PBE0 predicts that orthorhombic calcium zirconate (space group Pnma) has a mean atomic volume of 13 A^3/atom. Experimentally, CaZrO3 (Pnma) has a volume of 12.87 Å³/atom (diffraction).
DFT-PBEsol predicts that Heusler GaVMn2 (space group Fm-3m) has a mean atomic volume of 12 A^3/atom. Experimentally, GaVMn2 (Fm-3m) has a volume of 14.15 Å³/atom (diffraction).